| Crystal | Symmetry | System | expt. | Method | Volume [Å³/atom] |
|---|---|---|---|---|---|
| ordered W0.75Mo0.25Te2 | Pm, monoclinic | +0.75% uniaxial strain along [001] | - | PBE+D3(BJ) | 25 |
| AlIn2LuO6 | R3, rhombohedral | - | - | SevenNet-l3i5 (machine-learned potential) | 12 |
| Zn7SSe6 | Imm2, orthorhombic | +1.2% uniaxial strain along [100] | - | DFT (PBEsol) | 22 |
| InLi2Sb | P4/mmm, tetragonal | +0.8% biaxial strain in the (001) plane | - | PET-OMat-S (machine-learned potential) | 21 |
| B11 TiAg | P4/nmm | - | TiAg (P4/mmm): volume = 17.17 Å³/atom (diffraction) | DFT-LDA | 16 |
| Si7Ge4Sn3 | Cm, monoclinic | +3.6% biaxial strain in the (010) plane | - | PET-OMat-S (machine-learned potential) | 26 |
| AlSc3YN5 | Cm, monoclinic | -1% biaxial strain in the (010) plane | - | DFT (PBEsol) | 11 |
| fluorite-type cobalt disilicide | Fm-3m, cubic | +1.5% biaxial strain in the (001) plane | unstrained CoSi2 (Fm-3m): volume = 12.87 Å³/atom (diffraction) | DFT (PBE) | 13 |
| VMoTi2Si4 | Pmmm, orthorhombic | - | - | PET-OMAD-S (machine-learned potential) | 14 |
| MoTi | R-3m, rhombohedral | - | - | optB88-vdW | 16 |
| Au2P3 | C2/m, monoclinic | -1.6% uniaxial strain along [010] | unstrained Au2P3 (C2/m): volume = 18.77 Å³/atom (diffraction) | DFT (PBEsol) | 19 |
| D022 titanium trialuminide | - | - | - | DFT (PBE) | 16 |
| ordered InSb0.5P0.5 | P-4m2, tetragonal | - | - | r2SCAN+D3(BJ)-ATM | 30 |
| mercury (Hg) | P6_3/mmc, hexagonal | - | Hg (P21/c): volume = 45.13 Å³/atom (diffraction) | DFT-LDA | 23 |
| HfSn2GeO8 | Pmmm | -0.8% biaxial strain in the (100) plane | - | r2SCAN meta-GGA | 11 |
| ordered Si0.5Ge0.5 | P-6m2, hexagonal | - | - | DFT-LDA | 21 |
| tetratin triphosphide (Sn4P3) | R-3m, rhombohedral | +0.75% uniaxial strain along [11-20] | - | DFT (PBE) | 24 |
| Ga3BAs4 | P-43m, cubic | - | - | PBEsol+D3 | 20 |
| Pb2Ge | Fm-3m | - | - | r2SCAN meta-GGA | 30 |
| ordered Cd0.5Zn0.5Se | P3m1, trigonal | - | - | r2SCAN meta-GGA | 26 |
| ZnCd2Cl6 | P-3m1, trigonal | - | - | DFT-LDA | 22 |
| Sn4Pt | Ccce, orthorhombic | +1% biaxial strain in the (001) plane | unstrained Sn4Pt (Ccce): volume = 23.39 Å³/atom (diffraction) | DFT (PBEsol) | 24 |
| zinc-blende Si0.5Sn0.5 | - | - | - | PET-OMAD-S (machine-learned potential) | 27 |
| Eu4BC4 | Pbam, orthorhombic | - | - | PBE+U | 22 |
| β-TaNO | P21/c | -0.8% biaxial strain in the (010) plane | unstrained TaNO (P21/c): volume = 10.66 Å³/atom (diffraction) | DFT-LDA | 10 |
| PbSi4CGe4 | R3m, rhombohedral | - | - | GFN1-xTB (tight binding) | 22 |
| InSb4AlN6 | P3m1 | - | - | DFT (PBEsol) | 17 |
| tantalum tetratelluride (TaTe4) | P4/mcc, tetragonal | - | TaTe4 (P4cc): volume = 28.89 Å³/atom (diffraction) | DFT-LDA | 28 |
| LiH2N | Fddd, orthorhombic | - | LiH2N (I-4): volume = 8.13 Å³/atom (diffraction) | PBE+D3(BJ) | 7 |
| 21R-zinc sulfide | - | - | ZnS (8-layer polytype, P63mc): volume = 19.71 Å³/atom (diffraction) | PET-OMat-S (machine-learned potential) | 20 |
| CoPt3Ni2Cu6 | Pmm2 | +2.4% biaxial strain in the (100) plane | - | EAM (force field) | 12 |
| MoZrN2 | P-6m2, hexagonal | - | - | PET-OMAD-S (machine-learned potential) | 11 |